Calculated properties

grattarolaite (Fe3PO7) was studied in DFT-PBEsol (remark: not the ground state), where its cell parameter a equals 8.049 Å and its cell length c equals 6.919 Å. In the lab, Fe3PO7 (R3m) shows a = 7.999, c = 6.852 Å (rhombohedral, hexagonal setting, 100 K, synchrotron X-ray powder diffraction).

Within DFT-PBEsol, a P_Ge center (site 3 of 3) in ordered Ge0.375Si0.625 (space group #156) (1 in every 12 substituted) is found to have a cell parameter a of 3.883 Å, a cell length c of 12.72 Å, a ⟨dNN⟩ (dopant site, 4-fold coordination) of 2.367 Å and a relative variation of the volume per atom of -0.779 %.

Ti substituting for Ta in TaIrO4 (space group Pmn21) (1 in 4) was studied in DFT-PBEsol, where its cell parameter a equals 3.098 Å, its b equals 9.263 Å, its cell length c equals 4.613 Å, its ⟨dNN⟩ (dopant site, 6-fold coordination) equals 2.010 Å and its relative variation of the volume per atom equals -1.402 %.

Within DFT-PBE, O2 Ru1 (space group #136) is found to have a cell parameter a of 4.520 Å, a cell length c of 3.118 Å, a density of 6.935 g cm⁻³, an avg. NN distance rNN of 1.954 Å and a shortest nearest-neighbor distance of 1.954 Å. Experimentally, it has a = 4.51, c = 3.11 Å (tetragonal) and a density of 7.2 g/cm³ (293 K).

ordered Hf0.5Zr0.5N (space group #187) was studied in DFT (LDA), where its cell parameter a equals 3.123 Å and its cell length c equals 5.383 Å.

A Be_Al center (site 1 of 4) in Al4 As5 Ga2 P1 (space group #156) (6.25% Be substitution) was studied in DFT-PBEsol, where its cell parameter a equals 3.972 Å, its cell length c equals 19.45 Å, its ⟨dNN⟩ (dopant site, 4-fold coordination) equals 2.275 Å and its relative variation of the volume per atom equals -1.233 %.

Within DFT-r2SCAN, a Sn_In center in Ga1 In2 P3 (space group #44) (1 in every 10 substituted) is found to have a cell parameter a of 4.069 Å, a b of 12.27 Å, a cell length c of 5.774 Å, a ⟨dNN⟩ (dopant site, 4-fold coordination) of 2.585 Å and a relative variation of the volume per atom of 0.919 %.

Mo was studied in DFT-PBE, where its cell parameter a equals 3.158 Å, its density equals 10.11 g cm⁻³, its avg. NN distance rNN equals 2.735 Å and its shortest nearest-neighbor distance equals 2.735 Å. As measured, it has a = 3.15 Å and a density of 10.1 g/cm³ (293 K).